Simulation summary

Electrons in the conduction band of Ca3H2O10Si3 (P-1) was studied in HSE06 with spin–orbit coupling, where its maximum power factor per unit relaxation time (PF/τ) at room temperature equals 2.9 ×10¹⁰ W/(m K² s), its maximum power factor per unit relaxation time (PF/τ) at 600 K equals 7.9 ×10¹⁰ W/(m K² s) and its maximum power factor per unit relaxation time (PF/τ) at 900 K equals 14 ×10¹⁰ W/(m K² s).
Within r2SCAN, BaY2PdO5 (P4/mbm) is found to have a root-mean-square displacement of oxygen along the c axis at 298 K of 0.086 Å and a r.m.s. amplitude of thermal vibration of O transverse to the c-axis at T = 298 K of 0.093 Å.
3C-carborundum (F-43m) was studied in r2SCAN, where its high-frequency dielectric constant ε_∞ equals 6.52, its lattice contribution to the permittivity ε_latt equals 3.28, its real part of the refractive index equals 2.55, its refractive index anisotropy (Δn) equals 0.000, its sub-bandgap reflectance equals 0.191 and its α_e equals 3.20 Å³ per formula unit. Measurements on it find an electronic permittivity of 6.5 (3C) and a refractive index of 2.63 (3C (β), at 671 nm, approximate). Measurements on SiC (6-layer polytype, P63mc) find a size of the birefringence of 0.043 (at 589 nm, Thibault's sodium-light value).
Within r2SCAN, Zr3Ga5 (Cmcm) is found to have a ħω_max of 32 meV.
Within r2SCAN, AlNbO4 (P2/c) (at 300 K) is found to have a κ_L of 10 W/(m·K), an isotopically pure lattice thermal conductivity of 10 W/(m·K), a lattice thermal conductivity at a grain size of 100 nm of 6.9 W/(m·K), a thermal diffusivity of the lattice of 3.5 mm²/s, a constant-volume heat capacity of 2.90 MJ/(m³ K) and a heat-capacity-weighted anharmonic phonon linewidth as a percentage of frequency of 1.6. Experimentally, AlNbO4 (C2/m) has a thermal conductivity of 2 W/(m K) (polycrystal, 90.6% dense, 298 K, laser flash with DSC heat capacity).
B3Ru2 (P63/mmc) was studied in r2SCAN, where its rms atomic displacement of ruthenium per Cartesian direction at 0 K equals 0.028 Å and its rms atomic displacement of boron per Cartesian direction at 0 K equals 0.053 Å.
Cd3Cl2O2 (P21/c) was studied in r2SCAN, where its high-frequency dielectric constant ε_∞ equals 4.14, its lattice contribution to the permittivity ε_latt equals 8.16, its real part of the refractive index equals 2.03, its refractive index anisotropy (Δn) equals 0.049, its sub-bandgap reflectance equals 0.116 and its α_e equals 15.8 Å³ per formula unit.
GaNi2V (Fm-3m) was studied in r2SCAN, where its vibrational free energy F_vib at T = 50 K equals 31 meV atom⁻¹, its vibrational free energy F_vib at T = 100 K equals 27 meV atom⁻¹, its vibrational free energy F_vib at T = 200 K equals 7 meV atom⁻¹, its vibrational free energy F_vib at T = 298 K equals -23 meV atom⁻¹, its vibrational free energy F_vib at T = 600 K equals -158 meV atom⁻¹ and its vibrational free energy F_vib at T = 1000 K equals -396 meV atom⁻¹.
gamma-FeO(OH) (Cmc21) (at 600 K) was studied in r²SCAN+U+rVV10, where its median group speed of heat-carrying modes in the direction of poorest heat conduction equals 2.3 km s⁻¹ and its median relaxation time τ of the heat carriers in the most thermally resistive direction equals 11 ps.
Tl3Ga9O2S13 (P-6) was studied in r2SCAN, where its rms atomic displacement of thallium per Cartesian direction at 0 K equals 0.057 Å, its rms atomic displacement of gallium per Cartesian direction at 0 K equals 0.044 Å, its rms atomic displacement of oxygen per Cartesian direction at 0 K equals 0.060 Å and its rms atomic displacement of sulfur per Cartesian direction at 0 K equals 0.057 Å.
Within HSE06 with spin–orbit coupling, AlCu2InS2Se2 (C2) is found to have an intrinsic carrier conc. (T = 900 K) of 1.2e+15 cm^-3.
GeRuTi (Ima2) was studied in HSE06 with spin–orbit coupling, where its ratio of a-axis electrical conductivity to relaxation time at room temperature without doping equals 120 ×10¹⁸ per Ω m s, its ratio of a-axis electrical conductivity to relaxation time at 600 K without doping equals 120 ×10¹⁸ per Ω m s, its ratio of a-axis electrical conductivity to relaxation time at 900 K without doping equals 130 ×10¹⁸ per Ω m s, its intrinsic σ/τ along b at room temperature equals 32 ×10¹⁸ per Ω m s, its intrinsic σ/τ along b at 600 K equals 32 ×10¹⁸ per Ω m s and its intrinsic σ/τ along b at 900 K equals 33 ×10¹⁸ per Ω m s.
RbAg3Se2 (C2/m) was studied in r2SCAN, where its average Rb vibrational frequency ω_av equals 67 cm⁻¹, its average Ag vibrational frequency ω_av equals 75 cm⁻¹ and its average Se vibrational frequency ω_av equals 120 cm⁻¹.
Ga2O6Ti7 (C2/m) was studied in r2SCAN, where its rms atomic displacement of gallium per Cartesian direction at 0 K equals 0.039 Å, its rms atomic displacement of titanium per Cartesian direction at 0 K equals 0.040 Å and its rms atomic displacement of oxygen per Cartesian direction at 0 K equals 0.051 Å.
Hole carriers in AlCu2GaS2Se2 (C2) was studied in r²SCAN with spin–orbit coupling, where its Seebeck coefficient at room temperature and a carrier concentration of 1e+18 cm⁻³ equals 547 μV/K, its Seebeck coefficient at room temperature and a carrier concentration of 1e+19 cm⁻³ equals 355 μV/K, its Seebeck coefficient at room temperature and a carrier concentration of 1e+20 cm⁻³ equals 192 μV/K and its Seebeck coefficient at room temperature and a carrier concentration of 1e+21 cm⁻³ equals 88 μV/K.
Cu2O4Y (I41/a) was studied in r²SCAN and HSE06, where its static k value equals 11.